First-principles data

Sr$_2$GeSe$_3$ in P-3m1, no. 164; HSE06; calculated band gap E$_g$ 2.15 eV
MgTe (magnesium telluride) in Fm-3m, no. 225; SevenNet-0 (machine-learned potential); atomic volume 26.7 Å^3/atom [experiment: MgTe (P63mc): volume 32.42 Å³/atom (diffraction)]
SrTlClBr2 in P21/m; r2SCAN; atomic volume 35.0 Å^3/atom
SrCr$_2$C$_2$ in I4/mmm, no. 139; HISS (remark: doubtful); lowest ω$_{opt}$(Γ) (< 0 if imaginary) 48.29 cm-1
Na$_2$ZnSnCl$_6$ in R3, no. 146; HSE06 (remark: without LO-TO splitting); highest optical phonon frequency at Γ 267 cm-1
elpasolite caesium lithium yttrium chloride; GW (G0W0 from PBE); calculated band gap E$_g$ 7.74 eV [experiment: band gap 7.5 eV (estimate from optical spectroscopy)]
CaZnHgF$_6$ in Imm2, no. 44; r2SCAN (remark: doubtful); directionally averaged hole effective mass (harmonic mean) 4.813 m_0
BaCaBO3F in P-6; PBEsol; enthalpy of formation -3.11 eV per atom
In$_2$PSb in I-42d, no. 122; r2SCAN; atomic volume 30.1 Å^3/atom
B3N2P in R32; r²SCAN+rVV10; enthalpy of formation -0.73 eV per atom
Cd$_2$HgSTe$_2$ in Cm, no. 8; r2SCAN (remark: without LO-TO splitting); highest optical phonon frequency at Γ 254 cm-1
V$_4$ZnAlN$_2$ in P-6m2, no. 187; LDA; atomic volume 11.1 Å^3/atom